{"formula": "Y4O4S3", "sg": "Amm2, no. 38", "case": "temperature: 300, mass of: Y, mass: 175.0", "xc": "Boltzmann equation in PET-MAD, on a structure that the potential relaxed and DFT didn't, with Y's mass set to 175", "average lattice thermal conductivity at room temperature from the Boltzmann transport equation (machine-learned potential, mass of one element changed) [W/m·K]": 6.12, "MLIP-BTE mean phonon thermal conductivity κph at room temperature with no isotopic disorder and the atomic mass of one element replaced [W/m·K]": 6.14, "phonon ⟨Γ/ω⟩ at room temperature (MLIP, BTE, modified mass for one element) [%]": 1.61, "κC/(κP + κC) at room temperature (MLIP-based phonon BTE, mass substitution on one element) [%]": 4.18, "proportion of heat-carrying phonon scattering due to 4-phonon interactions at room temperature (Peierls-Boltzmann equation, machine-learning force field, one element assigned a different mass) [%]": 5.9, "phonon MFP at 50% κL accumulation at room temperature from the MLIP-based BTE with the atomic mass of one element modified [nm]": 19.2}
{"formula": "Zn2HfTiN4", "sg": "Pmn2_1, no. 31", "xc": "DD-RSH-CAM with spin-orbit coupling", "computed band-gap energy [eV]": 4.19}
{"formula": "Ba6ThO8", "sg": "Fm-3m", "xc": "r²SCAN", "computed band-gap energy [eV]": 3.14}
{"formula": "PdPtS2", "sg": "I4_122, no. 98", "case": "(112) facet", "xc": "r²SCAN", "VBM depth below vacuum [eV]": 5.62}
{"formula": "BaCa2LaIr", "sg": "P4/mmm, no. 123", "xc": "r²SCAN", "formation energy from the elements [eV/atom]": -0.33}
{"formula": "ThBiSb", "sg": "I4/mmm, no. 139", "xc": "r²SCAN, intrinsic part, bands filled at 300 K", "spin-Hall conductivity (SHC) at the r²SCAN level [ħ/e S/cm]": 105, "collinear spin Hall conductivity from r2SCAN with spins parallel to the spin current [ħ/e S/cm]": 428}
{"formula": "Y2W3O12", "sg": "P-1", "case": "temperature: 300", "xc": "r²SCAN", "lattice thermal conductivity along the most conductive direction at room temperature (r2SCAN) [W/m·K]": 1.61, "mean κ_lat at room temperature with no phonon–isotope scattering (r2SCAN phonon BTE) [W/m·K]": 1.45, "proportion of heat-carrying phonon scattering due to four-phonon interactions in an r2SCAN BTE calculation at room temperature [%]": 15.9, "phonon MFP at 50% of cumulative κL at room temperature from the Boltzmann transport equation with r2SCAN [nm]": 8.5, "lattice thermal conductivity along the a axis at room temperature from the Boltzmann transport equation with r2SCAN [W/m·K]": 1.52, "component of the lattice thermal conductivity tensor along b at room temperature (DFT-r2SCAN, BTE) [W/m·K]": 1.55}
{"formula": "MgZrTiB6", "sg": "P6mm, no. 183", "xc": "r²SCAN", "modulus of rigidity (G) [GPa]": 172, "Young's modulus [GPa]": 403}
{"formula": "NbF3 (niobium trifluoride)", "sg": "Pm-3m, no. 221", "xc": "r²SCAN", "largest site-resolved magnetic moment [μ_B]": 1.04, "magnetization [T]": 0.33, "absolute DOS spin polarization at EF [%]": 100, "energetic preference for ferromagnetism over the lowest-lying alternative ordering [meV per magnetic atom]": 18}
{"formula": "CdAl22SiSb24", "sg": "P-42m, no. 111", "xc": "r²SCAN+rVV10", "bulk modulus K [GPa]": 56}
{"formula": "Li4B3C5", "sg": "Pmm2, no. 25", "xc": "GGA-PBEsol", "modulus of rigidity (G) [GPa]": 134, "Young's modulus [GPa]": 318}
{"formula": "HoTm", "sg": "P4/mmm, no. 123", "xc": "r²SCAN", "density [g cm⁻³]": 9.06, "DOS at the Fermi level [per eV per atom]": 1.447}
{"formula": "LiAgAl2Te4", "sg": "I-4, no. 82", "xc": "DD-RSH-CAM with spin-orbit coupling", "computed band-gap energy [eV]": 3.01}
{"formula": "CuZnO2", "sg": "P-4m2, no. 115", "case": "temperature: 300", "xc": "HSE", "4-phonon to total scattering rate ratio τ_4ph⁻¹/τ_tot⁻¹ for heat-carrying modes at room temperature (HSE06) [%]": 8, "phonon MFP at 50% of cumulative κL at room temperature from the HSE06 Boltzmann transport equation [nm]": 90.3}
{"formula": "rock-salt indium phosphide", "sg": "Fm-3m, no. 225", "case": "(110) facet", "xc": "r²SCAN", "work function [eV]": 4.56, "measured": "InP (F-43m): work function 4.65 eV ((110) face)"}
{"formula": "In5Ge5Si5AsP4", "sg": "Pmn2_1, no. 31", "xc": "r²SCAN", "clamped-ion permittivity ε∞ computed with the r2SCAN functional": 12.08}
{"formula": "Co8Ni", "sg": "I4/mmm, no. 139", "xc": "r²SCAN", "density [g cm⁻³]": 9.04, "energy above the lowest-energy combination of other phases [meV/atom]": 18, "cohesive energy of the solid [eV/atom]": 4.71, "DOS at the Fermi level [per eV per atom]": 0.75}
{"formula": "Cs2PtTe2", "sg": "Immm, no. 71", "case": "temperature: 600, bands: hse06, doping: 21", "xc": "Boltzmann transport at a constant relaxation time (r²SCAN's bands fitted to HSE06's, with spin-orbit coupling)", "Seebeck coefficient at 600 K and an electron concentration of 10²¹ cm⁻³ in the constant relaxation time approximation [μV/K]": -106, "conductivity effective mass m*c at 600 K for an electron concentration of 10²¹ cm⁻³ [m_0]": 0.79, "complexity factor Nv*K* for n-type doping of 10²¹ carriers/cm³ at 600 K": 3.8, "maximum n-type power factor at 600 K (τ = 10 fs) [μW/(cm K²)]": 45.1, "maximum n-type power factor along the best axis at 600 K (τ = 10 fs) [μW/(cm K²)]": 81.6, "n-type power factor anisotropy at 600 K (best-axis peak over worst-axis value at the same doping)": 34.6}
{"formula": "In11S16", "sg": "R-3m, no. 166", "xc": "linear response in r²SCAN", "electron-phonon mass enhancement parameter λ": 0.21}
{"formula": "Ca2Zr7O16", "sg": "P1", "xc": "r²SCAN, of the electrons alone, at long wavelengths", "birefringence Δn": 0.055, "index of refraction (n)": 2.134}
{"formula": "ordered In0.5Al1.5S3", "sg": "I4_1/amd, no. 141", "xc": "HSE", "cell volume per atom [Å3/atom]": 19.8}
{"formula": "Ba3Sc2IrO9", "sg": "Immm, no. 71", "xc": "r²SCAN", "min. optical phonon freq. [1/cm]": 87}
{"formula": "scheelite-type zirconium germanate", "case": "wavelength: 193, thickness: 1200, diameter: 40, bias: 3, gap: HSE06, bands: semilocal", "xc": "a photodiode's simulation (drift-diffusion, with HSE06's gap and AMSET on r²SCAN's bands)", "photodiode f_3dB [GHz]": 4.84, "photodiode quantum efficiency (QE) at 193 nm [%]": 100, "bandwidth × quantum efficiency [GHz]": 4.84, "saturation current density J_sat [A/cm²]": 1016.2}
{"formula": "cubic YOF", "sg": "F-43m", "xc": "r²SCAN", "clamped-ion permittivity ε∞ computed with the r2SCAN functional": 3.33}
{"formula": "Ni2Ga3Ge", "sg": "Pnma, no. 62", "xc": "r²SCAN, for the best-conducting or the mean polarisation", "remark": "above a zero of ε1 at 2.08 eV that is too damped to count", "energy ħω_pl of the lowest plasma resonance (highest-conductivity or mean polarisation) [eV]": 16.19}
{"formula": "MgNbCoB6", "sg": "Pmma, no. 51", "xc": "GGA-PBEsol", "formation energy from the elements [eV/atom]": -0.42}
{"formula": "Ba3Mo2O8", "sg": "C2/c, no. 15", "xc": "r²SCAN+U", "modulus of rigidity (G) [GPa]": 27, "Young's modulus [GPa]": 69}
{"formula": "Ga4BiSb3", "sg": "R3m, no. 160", "xc": "r²SCAN", "formation energy from the elements [eV/atom]": -0.18}
{"formula": "monoclinic lanthanum vanadate", "case": "temperature: 300", "xc": "r²SCAN+U", "maximum directional κL at room temperature from the r2SCAN+U phonon Boltzmann transport equation [W/m·K]": 2.55, "κl,avg (300 K, isotopically pure, BTE, r²SCAN+U) [W/m·K]": 2.21, "four-phonon scattering fraction for heat-carrying modes at room temperature from the Boltzmann transport equation with r2SCAN+U [%]": 8.3, "mean free path at which the normalized cumulative κph reaches 0.5 at room temperature in r²SCAN+U BTE calculations [nm]": 10.8, "r2SCAN+U phonon thermal conductivity in the a direction at room temperature from Boltzmann transport theory [W/m·K]": 1.94, "b-axis lattice thermal conductivity κl at room temperature from Boltzmann transport theory at the r²SCAN+U level [W/m·K]": 2.13}
{"formula": "Mn2BiTe", "sg": "P4/nmm, no. 129", "xc": "r²SCAN", "largest site-resolved magnetic moment [μ_B]": 4.09, "magnetization [T]": 0.00, "absolute DOS spin polarization at EF [%]": 0.00, "energetic preference for ferromagnetism over the lowest-lying alternative ordering [meV per magnetic atom]": -123}
{"formula": "Ce2O2Se (cerium oxyselenide)", "sg": "Pnnm, no. 58", "xc": "HSE", "computed direct band gap [eV]": 2.56}
{"formula": "CaBe2Zn9", "sg": "I4_1/amd, no. 141", "xc": "isotropic Eliashberg theory in r²SCAN", "Tc (isotropic Migdal–Eliashberg) [K]": 0.0}